Calculated properties

At the DFT (r2SCAN) level, Zn2Mg2STe3 in Pmm2, #25 ([100] axis strained by +3%, remaining dimensions unchanged) (remark: without LO-TO splitting) shows a maximum zone-center phonon frequency (no LO-TO splitting) of 329 cm⁻¹.
As measured, unstrained BAs (zinc blende, F-43m) has a highest zone-centre phonon of 698 cm⁻¹ (single crystal, 294 K, Raman spectroscopy). According to PET-OMat-S (machine-learned potential), cubic boron arsenide (biaxial ε∥ = -1%, (110) plane) (remark: without LO-TO splitting) has a maximum zone-center phonon frequency (no LO-TO splitting) of 703 cm⁻¹.
According to DFT (r2SCAN), Cd4HgSTe4 in R3m (remark: without LO-TO splitting) has a maximum zone-center phonon frequency (no LO-TO splitting) of 265 cm⁻¹.
At the SevenNet-l3i5 (machine-learned potential) level, Zn2LaMg2 in I4/mmm, #139 (biaxial ε∥ = -2%, (110) plane) (remark: without LO-TO splitting) shows a maximum zone-center phonon frequency (no LO-TO splitting) of 253 cm⁻¹.
At the SevenNet-0+D3(BJ) (machine-learned potential) level, Mg2K2Si2O7 in P-31m, #162 (at 1.5 GPa) (remark: without LO-TO splitting) shows a maximum zone-center phonon frequency (no LO-TO splitting) of 912 cm⁻¹.
At the DFT-PBEsol level, AuIn3Sb4 in I-42m, #121 (remark: without LO-TO splitting) shows a maximum zone-center phonon frequency (no LO-TO splitting) of 171 cm⁻¹.
At the DFT (r2SCAN) level, CuNiZr4 in I422, #97 (remark: without LO-TO splitting) shows a maximum zone-center phonon frequency (no LO-TO splitting) of 219 cm⁻¹.
At the SevenNet-l3i5+D3(BJ) (machine-learned potential) level, ScLuTe2BrCl in Pmm2, #25 (remark: without LO-TO splitting) shows a maximum zone-center phonon frequency (no LO-TO splitting) of 260 cm⁻¹.
According to MACE-MPA-0 (machine-learned potential), BaPbSe2 in P63/mmc (remark: without LO-TO splitting) has a maximum zone-center phonon frequency (no LO-TO splitting) of 175 cm⁻¹.
According to PBE0, Zn3Mg2S4Se in I-4m2, #119 (remark: without LO-TO splitting) has a maximum zone-center phonon frequency (no LO-TO splitting) of 400 cm⁻¹.
At the SevenNet-l3i5 (machine-learned potential) level, Bi2AuGa in R3m, #160 (remark: without LO-TO splitting) shows a maximum zone-center phonon frequency (no LO-TO splitting) of 162 cm⁻¹.
According to DFT-PBEsol, K2BeGeTe4 in I-4 (+3% biaxial strain in the (001) plane) (remark: without LO-TO splitting) has a maximum zone-center phonon frequency (no LO-TO splitting) of 438 cm⁻¹.
According to DFT (r2SCAN), TaRu5Si4 in P4/mmm (at 4 GPa) (remark: without LO-TO splitting) has a maximum zone-center phonon frequency (no LO-TO splitting) of 468 cm⁻¹.
According to DFT (r2SCAN), Pd3Pt4Si in I4/mmm, #139 (shear strain of +3.38% between the [110] and [001] directions) (remark: without LO-TO splitting) has a maximum zone-center phonon frequency (no LO-TO splitting) of 254 cm⁻¹.
At the DFT-PBEsol level, Li2NaP in R3m, #160 (remark: without LO-TO splitting) shows a maximum zone-center phonon frequency (no LO-TO splitting) of 477 cm⁻¹.
According to DFT (r2SCAN), Sc3Au2Zn in P4/mmm (remark: without LO-TO splitting) has a maximum zone-center phonon frequency (no LO-TO splitting) of 234 cm⁻¹.